With PBE, we obtain for orthorhombic Ga2Sb2SeSTe4 [Imm2] an electronic density of states near the Fermi level (within about 0.4 eV) of 0.368 states/eV per atom.

Calculations on a monoclinic AlGaIn4N6(010) slab [Cm] (film thickness 5.1 Å) with PBE0@PBE yield a calculated VBM–CBM gap of 1.98 eV.

With PBE, we obtain for an orthorhombic NbTa2N3(010) slab [Amm2] (film thickness 8.8 Å) (remark: doubtful: it includes the strain energy of another functional's geometry) a specific surface energy of 3.07 J/m².

With rSCAN, we obtain for monoclinic Zn6CdMgO8 [Pm] (remark: doubtful: it includes the strain energy of another functional's geometry) a formation energy from the elements of -1.76 eV per atom.

Calculations on an orthorhombic Cd3Se2S(010) slab [Cmc21] (film thickness 3.7 Å) with PBEsol yield an electron affinity χ of 3.84 eV.

Calculations on a MnP-type chromium phosphide(001) slab (film thickness 5.9 Å) with PBE (remark: doubtful) yield a nearest-neighbor distance averaged over all atoms of 2.287 Å, a film thickness t from the outermost nuclear positions of 5.074 Å and a smallest interatomic separation of 2.272 Å.

Calculations on trigonal Ti2HfN3 [P-3m1] with PET-MAD-S 1.6 (machine-learned potential) yield a min. optical phonon freq. at Γ (imag. as negative) of 130.7 cm-1.

With PBE, we obtain for a chalcopyrite copper gallium diselenide(110) slab (film thickness 4.0 Å) an electron affinity χ of 3.76 eV. Experimentally, CuGaSe2 (I-42d) has an electron affinity of 4 eV.

Calculations on ZrV2H4 [I41/a] with PBE yield an electronic density of states near the Fermi level (within about 0.4 eV) of 0.513 states/eV per atom.

With LDA, we obtain for rhombohedral Bi3Se4 [R-3m] an atomic volume of 27.9 Å3/atom. In experiments on it, the volume is 29.67 Å³/atom (diffraction).

With r2SCAN, we obtain for InGaAlSb2As [Pm] a formation energy from the elements of -0.28 eV per atom.

With r2SCAN, we obtain for orthorhombic AgCuMg [Imma] (remark: doubtful: it includes the strain energy of another functional's geometry) a formation energy from the elements of -0.04 eV per atom.

With PBEsol, we obtain for P substituting for O in MgO [Fm-3m] (1 in 16) a lattice constant a of 4.308 Å, an average distance from the dopant site to its 6 nearest neighbors of 2.335 Å and a change in average atomic volume of 7.146 %.

With PBEsol, we obtain for a (110)-oriented film of gallium phosphide (around 10 angstroms thick, outermost phosphorus swapped out for arsenic) an ionization potential (IP) of 5.01 eV.

With PBEsol, we obtain for W-site Nb in monoclinic WTiO5 [Cc] (1-in-4 replacement) a lattice constant a of 12.53 Å, a lattice parameter b of 4.815 Å, a c of 5.448 Å, an average distance from the dopant site to its 6 nearest neighbors of 1.990 Å and a change in average atomic volume of 0.434 %.

With MACE-MPA-0+D3(BJ) (machine-learned potential), we obtain for a neutral S-on-Se antisite defect (next to 3 Sn) in monoclinic Sn3TiS6Se2 [Cm] (24-atom host supercell, chemical potentials taken from the elemental phases) a formation energy E_f of -0.18 eV.

Calculations on chalcopyrite CdGeAs2 [I-42d] with r2SCAN yield a bulk modulus B of 61 GPa. Measurements on it find a bulk modulus of 70 GPa.

With revPBE, we obtain for Se-site P in tetragonal Cu3Se2 [P-421m] (dopant: P, 12.5%) (remark: doubtful: the average over energy may be far from the value at the Fermi level itself, and can even change the other way) an electronic density of states near the Fermi level (within about 0.4 eV) of 0.537 states/eV per atom.

With PBEsol, we obtain for a neutral In-on-Sb antisite (next to 1 Al and 3 In) in InAlSb2 [P3m1] (36-atom cell) (remark: doubtful) a total magnetization of the cell of 0.216 μ_B and a largest local magnetic moment (spin contribution) of 0.024 μ_B.

Calculations on HfSnO4 [P21/m] with PBE yield a density ρ of 8.396 g/cm³, a nearest-neighbor distance averaged over all atoms of 2.062 Å, a lattice constant a of 5.494 Å, a lattice parameter b of 3.490 Å, a c of 7.622 Å and a lattice angle β of the conventional cell of 102.2 deg.

With PBEsol, we obtain for rhombohedral VLiOS [R3m] a lattice constant a of 2.953 Å, a c of 17.48 Å, a density ρ of 3.997 g/cm³, a nearest-neighbor distance averaged over all atoms of 2.093 Å and a smallest interatomic separation of 1.999 Å.

With PBEsol, we obtain for a neutral missing As atom (5-fold site) in tetragonal Zr2As3Se [P4mm] (24 atoms per supercell) an average outward breathing displacement of the defect's nearest neighbours of 0.067 Å and a maximum atomic displacement in the host lattice of 0.087 Å.

Calculations on a neutral N vacancy (site 6 of 6) in In5AlN6 [P3m1] (36-atom cell, from the pure elements) with r²SCAN+D3(BJ) yield a formation energy E_f of 2.69 eV.

Calculations on Al-site Ge in rhombohedral AlGa2ScO6 [R3] (1-in-4 replacement) with LDA (remark: doubtful: it includes the strain energy of another functional's geometry) yield a substitutional energy of 5.63 eV.

With r2SCAN, we obtain for an orthorhombic hafnium silicate(100) slab [Pmn21] (film thickness 6.0 Å) (remark: doubtful: it includes the strain energy of another functional's geometry) a specific surface energy of 0.59 J/m².

Calculations on neutral H in an interstitial position in stishovite (silica) [P42/mnm] (48-atom supercell, Si-rich conditions) with PBE yield a formation energy E_f of 5.18 eV.

Calculations on a two-dimensional crystal of monoclinic WSSe [C2/m] (2L) with PBE+D3(BJ) yield a calculated direct gap Eg,dir of 1.468 eV. In experiments on WSSe (alloy, P63/mmc), the optical gap is 1.77 eV (1 layer, micro-photoluminescence peak).

With LDA, we obtain for a monoclinic ZnCd2S2Se(010) slab [Cm] (film thickness 6.0 Å) a calculated direct gap Eg,dir of 1.708 eV.

Calculations on rhombohedral indium fluoride [R-3c] with PBE yield an atomic volume of 16.4 Å3/atom. Measurements on InF3 (R-3c) find a volume of 15.19 Å³/atom (diffraction).

With PBE, we obtain for Cl-site Br (next to 1 Mg and 2 Zn) in a sheet of ZnMg2Cl6 (1-in-18 replacement) an electron affinity χ of 3.24 eV.

With PBE, we obtain for a two-dimensional crystal of Sn3GeS4Se4 (remark: doubtful) an electron affinity χ of 5.58 eV.

With PBE, we obtain for a neutral Na-on-Nb antisite defect in cubic KNaSbNbO6 [F-43m] (40 atoms per supercell) (remark: doubtful: the moment doesn't fit the electron count, so bands are partly filled on this k-mesh) a total magnetization of the cell of 2.675 μ_B and a largest local magnetic moment (spin contribution) of 0.238 μ_B.